Simulation summary

Formula & Space group & System & Theory & Remark & Result & measured \\
\hline
monoclinic Ca$_2$Mg$_4$AsBi$_3$ & Cm & uniaxial [001] strain of -1.2% & PBE & - & mean atomic volume 29 Å^3/atom & - \\
trigonal WSiC$_2$ & P3m1 & - & TPSS & - & mean density of states in a window of roughly ±0.2 eV centred on E$_F$ 0.394 states/eV per atom & - \\
MoAl5 & P6322 & - & PET-MAD-S 1.6 (machine-learned potential) & - & C44 89.99 GPa & - \\
Pt & - & - & GFN1-xTB (tight binding) & - & mean atomic volume 17 Å^3/atom & volume 15.08 Å³/atom (diffraction) \\
monoclinic AgBi$_2$S$_3$Br & P2$_1$/m & +2.4% strain along [100], no Poisson relaxation & PBEsol & - & E$_{strain}$ 2.536 meV/atom; axial stress under uniaxial loading (tensile positive) 1.596 GPa & - \\
RhCuAl4 & I422 & +1% uniaxial strain along [001] & PBEsol & doubtful: the k-mesh, or the interpolation on it, may be too coarse & mean density of states in a window of roughly ±0.2 eV centred on E$_F$ 0.381 states/eV per atom & - \\
hexagonal Ca$_2$NH & P$\bar{6}$m2 & 6 GPa & r2SCAN & - & m$_e$* 3.41 m_0 & - \\
tetragonal HfGeSi$_2$O$_8$ & I$\bar{4}$m2 & - & HSE06@PBE & - & calculated minimum direct energy gap 3.267 eV & - \\